First-principles data

tetragonal scheelite BiVO4, uniaxial ε_[001] = +2%, ε⊥ = 0 by r2SCAN+D3(BJ) (remark: without LO-TO splitting) => highest zone-center phonon 823 cm-1 [experiment: unstrained BiVO4 (monoclinic fergusonite-type (scheelite-derived), C2/c): highest zone-centre phonon = 830 cm⁻¹ (single crystal, 300 K, Raman spectroscopy)]
tetragonal ordered Mg0.25Cd0.5Hg0.25Te in #121 by r2SCAN (remark: without LO-TO splitting) => highest zone-center phonon 247 cm-1
tetragonal Pb5C3Ge2 in #119 by PBEsol (remark: without LO-TO splitting) => highest zone-center phonon 464 cm-1
trigonal Mg3Cd3Se2Te4 in #156, (0001) plane strained biaxially by -0.5% by r2SCAN (remark: without LO-TO splitting) => highest zone-center phonon 304 cm-1
tetragonal Pb2Ag2SeTeF2 in #99 by PBE0 (remark: without LO-TO splitting) => highest zone-center phonon 241 cm-1
Sr2Cu2SiGe in P-6m2 by HISS (remark: without LO-TO splitting) => highest zone-center phonon 279 cm-1
rhombohedral CoNi2Ag in #166 by PET-OMat-S (machine-learned potential) (remark: without LO-TO splitting) => highest zone-center phonon 278 cm-1
MgGeAs2 in I-42d, at 4.5 GPa by HSE06 (remark: without LO-TO splitting) => highest zone-center phonon 323 cm-1
Sc2InAl2N5 in R-3m, at 8 GPa by r2SCAN (remark: without LO-TO splitting) => highest zone-center phonon 761 cm-1
cubic Mg4Se3O in #215, with the lattice vectors of Mg4Te3O by PBEsol (remark: without LO-TO splitting) => highest zone-center phonon 297 cm-1
ilmenite-type MgGeO3 in #148, (10-10) plane strained biaxially by +3% by r2SCAN (remark: without LO-TO splitting) => highest zone-center phonon 689 cm-1 [experiment: unstrained MgGeO3 (R-3): highest zone-centre phonon = 722 cm⁻¹ (powder, Raman and infrared spectroscopy)]
rhombohedral Sc2In2S in #166 by PET-MAD-S 1.6 (machine-learned potential) (remark: without LO-TO splitting) => highest zone-center phonon 351 cm-1